Calculated properties

Compound  Symmetry  System  Functional  Remark  Result  measured
HfZr3C4  Pm-3m  +2% uniaxial strain along [111], other dimensions held  r²SCAN  -  calculated band gap 0.00 eV  -
CaCsH3  Pm-3m, #221  -1% biaxial strain in the (111) plane  LDA  -  mean electron effective mass 0.41 electron masses  -
Ti2Ni2AlSb  R3m  -  PBEsol  -  calculated band gap 0.49 eV  -
berthierite (FeSb2S4)  Pnma  -1.2% biaxial strain in the (001) plane  r²SCAN  -  longest distance from Fe to its first shell of neighbours 2.371 Å; strain normal to the (001) plane 1.025 %  -
Lu2SbBi  R-3m, #166  -  PBEsol  -  density of states within about 0.2 eV of the Fermi level 0.158 states/eV per atom; mean Fermi velocity 7.563 10⁵ m/s  -
VWB4  P-6m2  -  PBE  -  volume 8.8 Å³ per atom  -
GaN  -  +3% biaxial strain in the (0001) plane  GFN1-xTB (tight binding)  -  volume 13.6 Å³ per atom  unstrained GaN (P63mc): volume 11.52 Å³/atom (diffraction)
TiMoN2  C2, #5  -  PBEsol  -  density of states within about 0.4 eV of the Fermi level 0.477 states/eV per atom  -
MgNaAs  P4/nmm, #129  -  r²SCAN  -  calculated smallest direct gap 1.698 eV  -
InAuS  Pma2  -  optB88-vdW  doubtful: it includes the strain energy of another functional's geometry  formation energy -0.15 eV per atom  -
SnPb5Se6  P2/m, #10  +0.8% biaxial strain in the (010) plane  PET-OMat-S (machine-learned potential)  -  volume 30.0 Å³ per atom  -
tetragonal TiBaO3  -  +2% biaxial strain in the (001) plane, other dimensions held  rigid-ion Morse (force field)  doubtful; without LO-TO splitting  highest zone-center phonon frequency 617 cm⁻¹  unstrained TiBaO3 (P4mm): highest zone-centre phonon 515 cm⁻¹ (single crystal, Raman)